DFT results

[r2SCAN+D3(BJ)] ordered VW₀.₅Mo₀.₅S₄ (P-6m2, no. 187): electronic density of states near the Fermi level (within about 0.4 eV) = 0.177 states/eV per atom, spin polarization near the Fermi level = -57.32 %, highest spin moment of any atom = 0.948 μB
[HSE06] RuB (P63/mmc), (10-10) surface, 12.3 Å film: electronic density of states near the Fermi level (within about 0.2 eV) = 0.280 states/eV per atom
[PBEsol] SrPdAuSi₂ (I-4m2, no. 119), Ga(Si), substituted fraction x = 1/10: ΔE_sub = 0.1 eV
[rMS-RPBEl] CaMn4Al8 (I4/mmm) (remark: not the ground state; doubtful): electronic density of states near the Fermi level (within about 0.4 eV) = 0.661 states/eV per atom
[v2-sregTM] HfRhPtIn (I-4m2), (100) surface, 8.4 Å film: electronic density of states near the Fermi level (within about 0.2 eV) = 0.602 states/eV per atom
[r²SCAN] Ag₃SnSe₄ (Fmm2, no. 42): a-axis length = 8.482 Å, b = 8.487 Å, lattice constant c = 12.09 Å, density = 5.788 g/cm^3, average nearest-neighbour interatomic distance = 2.585 Å, average distance from Sn to its 4 nearest neighbors = 2.566 Å
[r²SCAN] SrSbO₂Cl (P2₁/m, no. 11): theoretical energy band gap = 3.8 eV
[r2SCAN-L] Cr (chromium metal) (Pm-3n, no. 223), Ti(Cr) (14-fold site), substituted fraction x = 1/32: electronic density of states near the Fermi level (within about 0.4 eV) = 0.811 states/eV per atom
[r²SCAN] CaLaZn(100) surface (I4mm, no. 107), 9.0 Å slab: WF = 3.0 eV
[r²SCAN] CdZn₂S₃(010) surface (Cc, no. 9), 17.6 Å slab: average nearest-neighbour interatomic distance = 2.343 Å, vertical distance between the film's topmost and bottommost nuclei = 16.04 Å, shortest nearest-neighbor distance = 2.244 Å
[r2SCAN+SOC] Ti₃TaIn₂C₂ (P3m1, no. 156), Nb(Ta), substituted fraction x = 1/4 (remark: doubtful: it includes the strain energy of another functional's geometry): ΔE_sub = -0.1 eV
[PBEsol] ZrNiCuAl (F-43m, no. 216): volume = 14 Å³/atom
[PBEsol] ordered W₀.₂₅Mo₀.₇₅P₁.₅As₀.₅ (Cm, no. 8), Si(P) (site 2 of 6), substituted fraction x = 1/18: ΔE_sub = 0.6 eV
[LDA] KHfCl₃ (P6₃/mmc, no. 194): theoretical energy band gap = 0.0 eV
[r2SCAN+SOC] MgLaPt₄Al₂ (R-3m, no. 166), neutral Ptᵢ, supercell of 32 atoms: electronic density of states near the Fermi level (within about 0.4 eV) = 0.360 states/eV per atom
[PBEsol] Mn₂ZnO₆ (P-31m, no. 162) (remark: without LO-TO splitting): highest phonon wavenumber at q = 0 (without LO–TO splitting) = 660 cm-1
[PBEsol] Ba₂NiP(11-20) surface (R3m, no. 160), 4.1 Å slab: surface energy γ = 0.6 J/m²
[PBEsol] Mo2GaC MAX phase (P63/mmc), Li substituting for Mo, 1 in 16: ΔE_sub = -0.1 eV
[SevenNet-l3i5 (machine-learned potential)] Li₁₂BiSb₃ (Imm2, no. 44): highest Γ-point phonon frequency of the simulation cell = 399.6 cm-1, alloy formation enthalpy from the P63/mmc parent compounds Li₃Bi and Li₃Sb = 0.625 meV atom⁻¹
[r2SCAN-L] Zr3SnN (Cmcm), Ge substituting for Sn, 1 in 6 (remark: doubtful: it includes the strain energy of another functional's geometry): ΔE_sub = -0.5 eV
[r²SCAN] ScGe2TaO8 (I-4), neutral Ge vacancy (site 2 of 2), 24-atom cell, from the pure elements: ΔEf = 11.0 eV
[SevenNet-0 (machine-learned potential)] ThPbI₆ (P-31c, no. 163), Cl(I), substituted fraction x = 1/24: ΔE_sub = -0.9 eV
[PBEsol] Ni₅PdSi₃ (Amm2, no. 38): volume = 11 Å³/atom
[MS-PBEl] Zr₁₅C₁₀N₂O₃ (P-1, no. 2), far configuration: electronic density of states near the Fermi level (within about 0.4 eV) = 0.289 states/eV per atom
[HSE06] ZrRhGa(10-10) surface (P-62m, no. 189), 12.5 Å slab: WF = 4.0 eV
[MVS] fergusonite yttrium niobate: theoretical largest energy gap near the Fermi level = 4.346 eV, theoretical HOMO-LUMO gap = 4.346 eV [experiment: band gap = 4.55 eV (monoclinic fergusonite, powder, UV-vis diffuse reflectance)]
[vdW-DF3-opt2] ordered In₀.₂₅Ga₀.₇₅Se, Ge(Ga) (site 3 of 3) in a sheet, substituted fraction x = 1/12: WF = 4.7 eV
[LDA] ordered Cd₀.₂Hg₀.₆Zn₀.₂Se(100) surface (Imm2, no. 44), 8.5 Å slab: E_vac − E_VBM = 5.5 eV
[HSE06] ordered Ga₀.₄Al₀.₆N (C2/m, no. 12): shortest nearest-neighbor distance = 2.003 Å
[HSE06] Ca₂SnO₄ (calcium orthostannate) (Pbam, no. 55), Y(Sn), substituted fraction x = 1/4: theoretical largest energy gap near the Fermi level = 3.592 eV, theoretical HOMO-LUMO gap = 0.868 eV, net spin magnetisation per cell = 1 μB, highest spin moment of any atom = 0.362 μB [experiment: undoped Ca2SnO4 (Pbam): band gap = 5.05 eV]
[r²SCAN] Heusler TiPd₂Al(110) surface, 19.7 Å slab: surface energy γ = 1.6 J/m²
[HSE06] V₃Mo₂Ru(101) surface (P4/mmm, no. 123), 11.4 Å slab: theoretical energy band gap = 0.0 eV